First-principles data

SevenNet-0 (machine-learned potential) gives HfZrSnSe6 (P3m1, No. 156) (remark: without LO-TO splitting) a top zone-centre optical mode of 165 cm^-1.

DFT-r2SCAN gives AlGaO3 (R3c, No. 161) (ε_biax = +2.4% in the (0001) plane) (remark: without LO-TO splitting) a top zone-centre optical mode of 695 cm^-1.

DFT-PBEsol predicts that rock-salt TiN (Fm-3m) (remark: without LO-TO splitting) has a top zone-centre optical mode of 537 cm^-1.

DFT-PBEsol gives ordered Sc0.5Al0.5N (C2/m, No. 12) (remark: without LO-TO splitting) a top zone-centre optical mode of 700 cm^-1.

PET-OMat-S (machine-learned potential) gives Ru3Co2Al5 (C2/m, No. 12) (remark: without LO-TO splitting) a top zone-centre optical mode of 367 cm^-1.

MACE-MPA-0 (machine-learned potential) predicts that Ba2TiTaO6 (P4/mmm) (remark: without LO-TO splitting) has a top zone-centre optical mode of 485 cm^-1.

PBE+D3(BJ) gives Mg3SnO4 (Cmmm) (remark: without LO-TO splitting) a top zone-centre optical mode of 550 cm^-1.

PET-MAD-S 1.6 (machine-learned potential) predicts that Mg6SeTe5 (Cmmm, No. 65) (remark: without LO-TO splitting) has a top zone-centre optical mode of 212 cm^-1.

vdW-DF-C09 predicts that NiBr2 (R-3m, No. 166) (remark: without LO-TO splitting) has a top zone-centre optical mode of 210 cm^-1.

DFT-PBEsol gives Ga2AlAs3 (Imm2) (+3% uniaxial strain along [010]) (remark: without LO-TO splitting) a top zone-centre optical mode of 348 cm^-1.

GFN1-xTB (tight binding) gives β1-Ni3Si (remark: without LO-TO splitting) a top zone-centre optical mode of 159 cm^-1.

BLYP predicts that NbMo (Cmmm, No. 65) (remark: without LO-TO splitting) has a top zone-centre optical mode of 221 cm^-1.

DFT-r2SCAN predicts that LiScO2 (P4_12_12, No. 92) (remark: without LO-TO splitting) has a top zone-centre optical mode of 704 cm^-1.

DFT-PBEsol gives rock-salt ScSb (Fm-3m) (remark: without LO-TO splitting) a top zone-centre optical mode of 220 cm^-1.

MACE-MPA-0 (machine-learned potential) gives ordered Sn0.75Si0.25S2 (Immm, No. 71) (remark: without LO-TO splitting) a top zone-centre optical mode of 341 cm^-1.

DFT-PBE predicts that Al2CS (R3m, No. 160) (remark: without LO-TO splitting) has a top zone-centre optical mode of 719 cm^-1.

PBE+D3 predicts that LiAgO (I4/mmm, No. 139) (remark: without LO-TO splitting) has a top zone-centre optical mode of 689 cm^-1.

DFT-PBEsol predicts that D019 Ti3Ga (ε_biax = -1.5% in the (0001) plane) (remark: without LO-TO splitting) has a top zone-centre optical mode of 305 cm^-1.

DFT-PBEsol predicts that a sheet of HfZrO4 (+1% uniaxial strain in its plane, at right angles to a shortest lattice vector) (remark: without LO-TO splitting) has a top zone-centre optical mode of 636 cm^-1.

DFT-PBEsol gives InScO3 (P6_3/mmc, No. 194) (under 3 GPa) (remark: without LO-TO splitting) a top zone-centre optical mode of 652 cm^-1.

DFT-r2SCAN predicts that CuSnAlAs2 (Pmmm, No. 47) (remark: without LO-TO splitting) has a top zone-centre optical mode of 312 cm^-1.

DFT-r2SCAN gives AgCoO2 (R-3m) (remark: without LO-TO splitting) a top zone-centre optical mode of 665 cm^-1.

Tersoff (force field) gives ordered Si0.5Ge0.5 (Amm2, No. 38) (ε_biax = +2.4% in the (100) plane) (remark: without LO-TO splitting) a top zone-centre optical mode of 466 cm^-1. When Si0.5Ge0.5 (diamond-type random alloy, Fd-3m) is measured, the highest zone-centre phonon is 490 cm⁻¹ (film, 300 K, Raman scattering).

Tersoff (force field) predicts that R8 Ge (R-3) (remark: without LO-TO splitting) has a top zone-centre optical mode of 287 cm^-1. As measured, Ge (Fd-3m) has a highest zone-centre phonon of 301 cm⁻¹ (Raman spectroscopy).

DFT-r2SCAN predicts that Al4PAs2Sb (R3m, No. 160) (uniaxial [0001] strain of +1%) (remark: without LO-TO splitting) has a top zone-centre optical mode of 426 cm^-1.

MACE-MPA-0 (machine-learned potential) predicts that Nb5MoN6 (P-6m2, No. 187) (remark: without LO-TO splitting) has a top zone-centre optical mode of 584 cm^-1.

DFT-PBE gives CdTe (+1.6% [001] uniaxial strain, lateral dimensions fixed) (remark: without LO-TO splitting) a top zone-centre optical mode of 128 cm^-1. As measured, unstrained CdTe (F-43m) has a highest zone-centre phonon of 141 cm⁻¹ (Raman scattering).

DFT-PBEsol gives In2GaAs3 (Imm2, No. 44) (same cell size and shape as In2GaSb3) (remark: without LO-TO splitting) a top zone-centre optical mode of 177 cm^-1.

Stillinger-Weber (force field) predicts that CdHgZnSe3 (P3m1, No. 156) (remark: without LO-TO splitting) has a top zone-centre optical mode of 314 cm^-1.

SevenNet-0+D3(BJ) (machine-learned potential) predicts that Mg3CdZn4O8 (Pm, No. 6) (remark: without LO-TO splitting) has a top zone-centre optical mode of 588 cm^-1.

DFT-PBE predicts that CaCdF4 (R-3m, No. 166) (remark: without LO-TO splitting) has a top zone-centre optical mode of 323 cm^-1.

DFT-r2SCAN predicts that L12 AuCu3 (Pm-3m, No. 221) (remark: without LO-TO splitting) has a top zone-centre optical mode of 216 cm^-1.